hybrid DFT (HSE06) run on Ba4BiTe2Br (I4/mmm), on the lattice of Sr4BiTe2Br finished: computed direct gap Eg,dir = 0.576 eV
DFT (LDA) run on powellite (CaMoO4) finished: mean electronic dielectric constant ε∞ = 4.037, zero-frequency electronic refractive index (directional average) = 2.009, optical birefringence (extraordinary minus ordinary) = 0.007; vs experiment: refractive index 1.974 (powellite, tetragonal, at 589 nm), size of the birefringence 0.011 (powellite, at 589 nm)
TPSS run on SrSnO3 (R-3c) finished: V/N = 13.6 Å³/atom; vs experiment: SrSnO3 (Pnma): volume 13.07 Å³/atom (diffraction)
DFT (LDA) run on W2SeSTe2 (P1) (remark: doubtful: it includes the strain energy of another functional's geometry) finished: ΔHf = -0.44 eV/atom
hybrid DFT (HSE06) run on Nb6IrSn (Pm-3) finished: ΔHf = -0.35 eV/atom
DFT (r2SCAN) run on Ti6Al3C2N (Cm), +2.4% biaxial strain in the (010) plane (remark: without LO-TO splitting) finished: ω_max(Γ) = 684 1/cm
DFT (LDA) run on TiMnRhGe (F-43m), +1.6% biaxial strain in the (001) plane, other dimensions held (remark: without LO-TO splitting) finished: ω_max(Γ) = 259 1/cm
DD-r2SCANH run on HfGeO4 (C2/m) finished: computed direct gap Eg,dir = 7.109 eV
rev-vdW-DF2 run on Mg2NF (R-3m) finished: computed energy gap = 0.73 eV
GW (G0W0 from HSE06) run on Ga5C3N (P6_3mc), in the Al5C3N lattice finished: computed direct gap Eg,dir = 1.899 eV
r2SCAN+SOC run on TaZn2 (Immm), in the TaPd2 lattice finished: density of states within about 0.2 eV of the Fermi energy = 0.897 states/eV per atom, mean Fermi speed = 3.157 10⁵ m/s
optB86b-vdW run on W2GaC (Cm) finished: density of states within about 0.4 eV of the Fermi energy = 0.576 states/eV per atom
DFT (r2SCAN) run on TaVIn (Imma) finished: V/N = 17.3 Å³/atom
DFT (r2SCAN) run on Cu2GeS3 (Imm2), +2.4% uniaxial deformation along [001] (remark: doubtful: the gap is so narrow that the bands may be crossed or inverted) finished: computed direct gap Eg,dir = 0.024 eV; vs experiment: unstrained Cu2GeS3 (Cc): band gap 1.59 eV (exciton photoluminescence)
PET-OMat-S (machine-learned potential) run on BaPdAgGa (R3m) finished: ΔHf = -0.48 eV/atom
DFT-PBEsol run on KAlO2 (P-3m1) finished: ΔHf = -2.42 eV/atom; vs experiment: KAlO2 (Pbca): formation enthalpy -1141 kJ/mol (298 K)